Computed values

At the DFT-r2SCAN level, AlNdO3 (#74) shows an enthalpy of formation of -3.60 eV/atom. In experiments on AlNdO3 (perovskite, R-3c), the formation enthalpy is -1794.1 kJ/mol, or -3.7189 eV/atom (298 K). According to r2SCAN+rVV10, In3KAs2Se2 (#119) has an enthalpy of formation of -0.70 eV/atom. According to DFT-r2SCAN, SrO (#194) has an enthalpy of formation of -2.92 eV/atom. Measurements on SrO (Fm-3m) find a formation enthalpy of -592 kJ/mol, or -3.068 eV/atom (298 K, Kubaschewski thermochemical tables). According to DFT-r2SCAN, Ti12O25 (#12) has an enthalpy of formation of -3.20 eV/atom.